First-principles data

formula; space group; case; method; remark; result; experiment
KTA (KTA); -; -; r2SCAN0; -; computed least direct gap 6.09 eV; optical gap = 3.15 eV (along c, polarized transmission)
orthorhombic potassium tetrathioantimonate; -; -; HSE06+D3; -; volume 27.1 Å³/atom; volume = 29.12 Å³/atom (diffraction)
tetragonal lead titanium oxide; -; -; hybrid DFT (HSE06); -; computed band gap 3.21 eV; -
1T-hafnium(IV) telluride; -; -; BLYP; it relaxed far from the starting structure; "lattice constant a 4.125 Å; lattice constant c 12.300 Å"; a = 3.951, c = 6.659 Å (CdI2 type)
chromium(III) oxide chloride; Pmmn; -; r2SCAN0; -; bulk modulus 38 GPa; bulk modulus = 29 GPa (orthorhombic FeOCl-type layered ambient phase, single crystal, single-crystal x-ray diffraction in diamond anvil cell)
hP12-tungsten diboride; -; -; AM05; -; "lattice constant a 2.998 Å; lattice constant c 13.902 Å"; a = 2.981 Å (powder, 300 K, X-ray diffraction)
calcite-type FeBO3; R-3c; -; revPBE+D3; D3 may have made this false; "lattice constant a 4.674 Å; lattice constant c 14.589 Å"; a = 4.626, c = 14.493 Å (diffraction)
trigonal antimony(III) iodide; -; -; revPBE+D3; -; volume 39.3 Å³/atom; volume = 42.20 Å³/atom (diffraction)
σ-Ta2Al; P42/mnm; -; DFT (LDA); -; "lattice constant a 9.775 Å; lattice constant c 5.117 Å"; a = 9.828, c = 5.232 Å (Nb2Al type)
zircon-type yttrium vanadate; -; -; revPBE+D3; -; computed least direct gap 2.94 eV; optical gap = 4.0 eV (absorption edge, approximate)
barium zinc oxysulfide; Cmcm; -; DFT (r2SCAN); -; cohesive energy 4.38 eV per atom; -
Bi2Ge3O9; P63/m; -; r2SCAN+D3; -; bulk modulus 56 GPa; -
K2Mg(CO3)2; R-3m; -; RPBE; -; "lattice constant a 5.278 Å; lattice constant c 18.746 Å"; a = 5.154, c = 17.288 Å (single crystal, synchrotron single-crystal XRD)
titanium(IV) bromide; Pa3̄; -; LAK; -; formation energy -1.35 eV/atom; formation enthalpy = -616.5 kJ/mol (powder, 298.15 K, calorimetry of the direct reaction of titanium with bromine)
L12 Pt₃Y; Pm3̄m; -; DFT (r2SCAN); -; formation energy -1.07 eV/atom; formation enthalpy = -347.6 kJ/mol (direct synthesis calorimetry)
NaCl-type strontium monosulfide; -; after r2SCAN+rVV10 structural relaxation; DFT (PBEsol); on the structure from r²SCAN+rVV10; electronic permittivity 4.79; electronic permittivity = 4.4 (rock-salt)
L12 CoPt₃; -; -; r2SCAN+rVV10; -; "elastic constant C33 355 GPa; elastic constant C44 125 GPa; elastic constant C66 125 GPa"; C44 = 102 GPa (L12 ordered (Cu3Au type), single crystal, 300 K, inelastic neutron scattering)
gamma-trigermanium tetranitride; -; -; r2SCAN+D4; -; bulk modulus 252 GPa; bulk modulus = 296 GPa (γ)
GaS₉SbTb₄; Aea2; -; rVV10; -; volume 22.6 Å³/atom; volume = 21.94 Å³/atom (293 K, diffraction)
brucite Mg(OH)2; P-3m1; -; DFT (PBE); -; static dielectric constant 6.9; static permittivity = 8.9 (brucite)
hcp hafnium metal; P6₃/mmc; -; vdW-DF3-opt2; -; bulk modulus 114 GPa; bulk modulus = 109 GPa (hcp, polycrystal, 298 K)
CuGeLa₃Se₇; P6₃; -; vdW-DF3-opt2; -; formation energy -1.44 eV/atom; -
LiMgPO4; Pnma; -; PBE+D3; -; static dielectric constant 7.4; static permittivity = 6.4 (ceramic, sintered at 950 °C)
NaB15; Imma; -; r2SCANh; -; computed band gap 0.41 eV; -